Computed values

compound & symmetry & system & functional & remark & result & observed \\
\hline
zirconium tantalum carbide ZrTa5C6 & P-3m1 & - & PET-OMat-S (machine-learned potential) & - & K_0 292 GPa & - \\
Hf3Ta2Se8Te2 & P3m1 & at 2 GPa & r²SCAN+D3(BJ) & - & volume change -5.058 % & - \\
VCuCl2F & C2/m & - & r2SCAN & - & volume 17.8 Å³/atom & - \\
cubic TiC & - & at p = 6 GPa & GFN1-xTB (tight binding) & without LO-TO splitting & highest phonon wavenumber at q = 0 (without LO–TO splitting) 404 cm^-1 & - \\
ZrO2 & P42/nmc & - & CHGNet 0.3.0 (machine-learned potential) & - & volume 11.7 Å³/atom & volume 11.16 Å³/atom (diffraction) \\
strontium hafnium tin oxide Sr2HfSnO6 & Fm-3m & at p = 2 GPa & optB88-vdW & - & harmonic mean of the directional hole effective masses 1.214 m₀ & - \\
rubidium manganese zinc fluoride Rb3Mn2ZnF9 & P63/mmc & - & PBE+U & - & length of lattice vector a 6.111 Å; lattice parameter c 15.00 Å & - \\
tantalum zirconium antimonide Ta3Zr3Sb2 & Pmm2 & - & PET-OMat-S (machine-learned potential) & - & volume 20.4 Å³/atom & - \\
lead titanium tantalum oxide Pb2TiTaO6 & P4/mmm & -1% strain applied along the [100] axis & TPSS & - & density of states N(E) averaged over approximately E_F ± 0.2 eV 0.286 states/eV per atom; DOS spin polarization near E_F 24.70 % & - \\
CuInF4 & Cmmm & - & PBE & - & magnetic moment per atom 0.02 μB per atom & - \\
TiTaRu2 intermetallic & P4/mmm & at p = 8 GPa & PBEsol & - & volume 14.3 Å³/atom & - \\
ZrNb3Si2Ge2 & Pmm2 & +0.8% biaxial strain in the (001) plane & PBEsol & - & volume 16.6 Å³/atom & - \\
PbSnSSe & Amm2 & - & rev-vdW-DF2 & - & ΔH_f -0.53 eV atom⁻¹ & - \\
SnGe2Si3N8 & C2 & -1% biaxial strain in the (001) plane & WC & doubtful & harmonic mean of the directional hole effective masses 1.276 m₀ & - \\
ThCr2Si2-type BaCo2As2 & I4/mmm & spins alternating (110) planes & PBE & - & magnetic moment per atom 0.00 μB per atom & - \\
post-perovskite MgGeO3 & Cmcm & - & HSE06@PBE & - & calculated bandgap energy 4.52 eV & MgGeO3 (Pbca): optical gap 5.68 eV (polycrystal, 295 K, diffuse reflectance) \\
V2CN & P4/mmm & -2.4% biaxial strain in the (110) plane & PBE+D2 & - & density of states N(E) averaged over approximately E_F ± 0.2 eV 0.626 states/eV per atom; mean Fermi speed 4.739 10⁵ m/s; strain energy per atom 24.88 meV per atom; mean biaxial stress (tension positive) -20.05 GPa & - \\
Rb2GeSe3 & C2/m & -2.4% uniaxial strain along [001], other dimensions held & PBEsol & - & electron band mass 0.99 m₀ & - \\
NbWN2Cl2 & Cm & (100) plane strained biaxially by -2.4% & PBE+D3(BJ) & - & density of states N(E) averaged over approximately E_F ± 0.2 eV 0.330 states/eV per atom; strain energy per atom 22.89 meV per atom; mean biaxial stress (tension positive) -10.43 GPa & - \\
Cs2Ni3P2I2 & Fmm2 & - & PBEsol & doubtful & harmonic mean of the directional hole effective masses 4.243 m₀ & - \\
InAlPAs & P3m1 & (0001) plane strained biaxially by -2.4% & PBE & - & ε_⊥ (normal to the (0001) plane) 1.195 % & - \\
Li8ZrO6 & R-3 & +1.8% shear strain between [11-20] and [1-100] & PBE & - & calculated bandgap energy 4.98 eV & - \\
barium zirconium ruthenium oxide Ba2ZrRuO6 & I4/mmm & in the Sr2ZrRuO6 lattice & PBE & - & average distance from each atom to its closest neighbor 2.163 Å; average nearest-neighbor distance at the 12-coordinate Ba site 2.864 Å & - \\
TiMoRu3Ir3 intermetallic & P4mm & - & MACE-MPA-0 (machine-learned potential) & - & lowest zone-centre optic mode frequency (negative when imaginary) 99.75 cm^-1 & - \\
Li2BiAsF12 & P-1 & - & PBE & - & volume 14.2 Å³/atom & - \\
molybdenum tin sulfide Mo3SnS8 & P-6m2 & - & r²SCAN+rVV10 & - & calculated smallest direct gap 1.432 eV & - \\
Nb3Mn3Al2 intermetallic & R3m & - & PET-OMat-S (machine-learned potential) & - & volume 14.8 Å³/atom & - \\
LaRhGe3 & I4mm & +2% biaxial strain in the (001) plane & PET-OMAD-S (machine-learned potential) & - & volume 19.7 Å³/atom & - \\
lithium silver arsenide Li2AgAs & Cmcm & - & PBE & - & volume 18.0 Å³/atom & - \\
gallium aluminum nitride GaAlN2 & P3m1 & - & r²SCAN+SOC & - & volume 10.9 Å³/atom & - \\
RuAl2 intermetallic & I4/mmm & at p = 15 GPa & PBEsol & without LO-TO splitting & highest phonon wavenumber at q = 0 (without LO–TO splitting) 492 cm^-1 & - \\
PbSrNb2O6 & P4/mmm & - & SevenNet-0 (machine-learned potential) & without LO-TO splitting & highest phonon wavenumber at q = 0 (without LO–TO splitting) 597 cm^-1 & - \\